Calculated properties

crystal & space group & experiment & method & computed band gap [eV] \\
\hline
Zn4MnO5 & #156 & - & r2SCAN+U & 0.29 \\
AgGaSe2 & Pna21 & AgGaSe2 (Pna21): band gap = 1.83 eV (nanostructure, UV-vis absorption edge extrapolation) & DFT (PBE) & 0.34 \\
NiCr3O6 & P1 & - & r2SCAN+U & 0.08 \\
CrFe5N2 & #5 & - & DFT (PBE) & 0.00 \\
ScNiP & #62 & - & HSE06 hybrid DFT & 0.00 \\
Ba3Cu2Te4 & I-42d & - & DFT (PBE) & 1.01 \\
arsenolite (arsenic trioxide) & #227 & band gap = 4.0 eV (senarmontite type) & HSE06+D3 & 5.42 \\
LiCo2Se2 & #115 & - & r2SCAN meta-GGA & 0.00 \\
CoNi2Be5 & #123 & - & DFT (PBE) & 0.00 \\
cubic Li3Bi & Fm-3m & band gap = 0.7 eV (thermal gap) & HSE06 hybrid DFT & 0.81 \\
strontium selenite & #11 & - & HSE06 hybrid DFT & 5.15 \\
Ti4SnB4S & #160 & - & r2SCAN meta-GGA & 0.00 \\
Sc3Co4Al & #139 & - & DFT (PBE) & 0.00 \\
RbBeP & #194 & - & HSE06 hybrid DFT & 1.55 \\
TlPbI3 & Cmcm & band gap = 2.3 eV & DD-RSH-CAM with spin-orbit coupling & 2.41 \\
Lu3PS3 & Pmmm & - & HSE06 hybrid DFT & 0.90 \\
TaMo & #221 & - & r2SCAN meta-GGA & 0.00 \\
CsAgCl2 & #66 & CsAgCl2 (Cmcm): optical gap = 4.17 eV (powder, UV-vis spectrum) & DD-r2SCANH with spin-orbit coupling & 6.08 \\
HfZrO2S2 & #99 & - & GW (G0W0 from r2SCAN) & 2.01 \\
CrTiF5 & C2/c & - & HSE06 hybrid DFT & 3.34 \\
KSr2ScSe4 & #12 & - & HSE06 hybrid DFT & 2.21 \\
YNiP & P63/mmc & - & r2SCAN meta-GGA & 0.00 \\
Rb2AgBrF8 & #71 & - & HSE06 hybrid DFT & 2.86 \\
BaSrPb & #62 & - & r2SCAN meta-GGA & 0.32 \\